Formula	Space group	System	Method	Theoretical largest spacing between adjacent energy levels near the Fermi level [eV]	Theoretical E$_{LUMO}$ − E$_{HOMO}$ [eV]	experimental value
NaSnP	No. 186	neutral P self-interstitial, 24-atom cell	DFT-HSE06	0.602	0.000	undoped NaSnP (P63mc): band gap 0.95 eV (powder, diffuse reflectance)